Calculated properties

[PBE] Ti2O, film, in (10-10) orientation,, t ≈ 10 Å, outermost Ti atoms replaced with Ag: vacuum work function = 3.61 eV
[HSE03] rutile GeO2 (space group P42/mnm), (100) surface, 11.1 Å film: computed band gap Eg = 3.66 eV [experimental value: bulk GeO2 (rutile, P42/mnm): band gap 4.68 eV (10 K, optical absorption)]
[r2SCAN+rVV10] Hf4CN(010) surface (space group Cmmm, no. 65), slab thickness = 7.6 Å (remark: doubtful: it includes the strain energy of another functional's geometry): surface energy per unit area = 2.58 J m⁻²
[PBEsol] ordered In0.5Ga0.375Al0.125N (space group P3m1, no. 156), neutral In self-interstitial, relative to the pure elements, supercell of 48 atoms (remark: doubtful: the cell, or its vacuum, may be too small for this result): formation energy = 5.63 eV
[vdW-DF-cx] GeC (space group Imm2, no. 44) (remark: doubtful: it includes the strain energy of another functional's geometry): formation energy = 0.81 eV atom⁻¹
[PBEsol] ordered IrAl0.5Ga0.5 (space group P4/mmm, no. 123) (remark: doubtful: the cell and its end members may not have kept one structure): ΔH_mix relative to IrGa (Pm-3m) and IrAl (Pm-3m) = 9.470 meV per atom
[PBE] alpha-Zr(0001) surface, slab thickness = 7.8 Å: surface energy per unit area = 1.63 J m⁻² [experimental value: Zr (α (hcp), P63/mmc): mean surface energy 1.9 J/m²]
[PBEsol] NaAu (space group Pm-3m, no. 221): N(E) within ~0.4 eV of EF = 0.193 states/eV per atom, ΔE_mix vs. Im-3m Au and Im-3m Na = -171.7 meV per atom